## Zn3STe2 (space group Imm2)
TASK results
computed min. direct gap: 2.424 eV

## In$_2$B$_3$P$_2$Sb$_3$ (space group Imm2), lattice parameters set to In$_2$B$_3$As$_2$Sb$_3$ values
HSE06 hybrid DFT results
computed band-gap energy: 0.00 eV

## La5Si (space group Cmmm)
DFT (PBEsol) results
density of states within about 0.2 eV of the Fermi energy: 1.224 states/eV per atom
isotropic shear modulus μ (Hill approximation): 21.10 GPa
aggregate Young's modulus Y (VRH): 53.64 GPa
ħω_p (directional average): 3.961 eV
(ρλ)_avg over directions: 12.82 10⁻¹⁶ Ω m²
Voigt-Reuss-Hill Poisson ratio ν$_{VRH}$: 0.271

## HfPbGe2O8 (space group Cmmm)
r2SCAN0 results
computed min. direct gap: 3.603 eV

## RuCuGa2 (space group Fm-3m)
DFT-LDA results
density of states within about 0.2 eV of the Fermi energy: 0.463 states/eV per atom
mean Fermi speed: 6.453 10⁵ m/s
isotropic shear modulus μ (Hill approximation): 24.93 GPa
aggregate Young's modulus Y (VRH): 71.65 GPa
elastic tensor component C$_{11}$: 190.7 GPa
elastic tensor component C$_{12}$: 188.7 GPa

## ZrAgSi (space group P-6m2)
r2SCAN meta-GGA results
density of states within about 0.2 eV of the Fermi energy: 0.497 states/eV per atom
mean Fermi speed: 2.910 10⁵ m/s
ħω_p (directional average): 2.600 eV
Drude plasma frequency for light polarized in the basal plane: 2.288 eV
Drude plasma energy ħω_p along the c axis: 3.133 eV
(ρλ)_avg over directions: 22.41 10⁻¹⁶ Ω m²

## Zr6PtCu (space group Pm-3)
HISS results
computed band-gap energy: 0.00 eV

## MgAg$_2$Cu (space group I4/mmm), +1.2% (110) biaxial strain
r2SCAN+SOC results
cell volume per atom: 16.2 Å³/atom

## CrB-type ScSi
r2SCAN meta-GGA results
cell volume per atom: 18.1 Å³/atom

## IrO2 (space group Pa-3)
DFT-LDA results
density of states within about 0.4 eV of the Fermi energy: 0.599 states/eV per atom

## SrBi$_2$S$_4$ (space group R$\bar{3}$m)
DFT-LDA results
computed band-gap energy: 0.77 eV

## Ta$_2$TiW$_3$ (space group Cmmm)
DFT (PBEsol) results
remark: without LO-TO splitting
highest optical phonon frequency at Γ: 237 cm⁻¹

## RbCdClBr$_2$ (space group P2$_1$/m), +1.5% (001) biaxial strain
r2SCAN meta-GGA results
distance from Br to its farthest first-shell neighbor: 2.958 Å
strain perpendicular to the (001) plane: -1.336 %

## TiWZn4 (space group F-43m)
r2SCAN meta-GGA results
density of states within about 0.2 eV of the Fermi energy: 0.429 states/eV per atom

## SrIrZn$_2$ (space group Cm)
r2SCAN meta-GGA results
density of states within about 0.4 eV of the Fermi energy: 0.462 states/eV per atom

## Hf$_2$CN$_4$ (space group P$\bar{3}$m1), -1% axial strain in the [0001] direction
r2SCAN meta-GGA results
E(ε) − E(0): 1.158 meV per atom
σ (uniaxial, tension positive): -2.886 GPa

## Ti$_2$N$_2$O (space group I4/mmm), lattice parameters set to Zr$_2$N$_2$O values
PET-MAD-S 1.6 (machine-learned potential) results
remark: without LO-TO splitting
highest optical phonon frequency at Γ: 507 cm⁻¹

## TiAuZnGa (space group Pmmm)
DFT (PBEsol) results
formation energy per atom: -0.39 eV per atom

## W$_2$N (space group P6$_3$/mmc), +1.6% (0001) biaxial strain
HSE06 hybrid DFT results
lowest zone-centre optic mode frequency (negative when imaginary): 27.16 cm⁻¹

## monoclinic HfPtRuSb2Ti (space group Cc, monoclinic), +0.8% axial strain in the [010] direction
r2SCAN+rVV10 results
E(ε) − E(0): 0.714 meV per atom
σ (uniaxial, tension positive): 1.436 GPa

## Ga$_3$AlAs$_3$Sb (space group R3m)
GAM results
cell volume per atom: 26.3 Å³/atom

## Ta2W2Ir (space group I4/mmm)
r2SCAN meta-GGA results
formation energy per atom: -0.24 eV per atom

## AgAlS$_2$ (space group R$\bar{3}$m), -3.6% strain along [1$\bar{1}$00], no Poisson relaxation
GLLB-SC results
computed band-gap energy: 2.67 eV
experiment: unstrained AgAlS2 (I-42d): band gap = 3.13 eV (single crystal, room-temperature gap)

## ZnTlAlSeS$_2$Te (space group P1)
r2SCAN meta-GGA results
CBM effective mass: 0.22 m_e

## AlIn$_3$P$_3$As (space group Pm)
DFT-LDA results
cell volume per atom: 24.0 Å³/atom

## kesterite Cu$_2$ZnSnS$_4$
HSE12s results
cell volume per atom: 20.3 Å³/atom
experiment: volume = 20.02 Å³/atom (293 K, diffraction)

## LuRu$_2$P$_2$ (space group I4/mmm)
BLYP+U results
cell volume per atom: 16.2 Å³/atom

## ZnHgIn$_2$F$_{10}$ (space group P$\bar{1}$)
DFT (PBEsol) results
cell volume per atom: 14.8 Å³/atom

## Fr$_2$CsH$_3$ (space group I4/mmm), lattice parameters set to Fr$_2$RbH$_3$ values
r2SCAN meta-GGA results
ε(0): 9.2

## Rb4H3I (space group Pm-3m)
DFT-LDA results
formation energy per atom: -0.52 eV per atom

## ordered Al$_{0.25}$Ga$_{0.75}$Y (space group P4/mmm)
AM05 results
density of states within about 0.2 eV of the Fermi energy: 0.416 states/eV per atom

## TlPbGaF$_6$ (space group P3)
r2SCAN meta-GGA results
cell volume per atom: 15.7 Å³/atom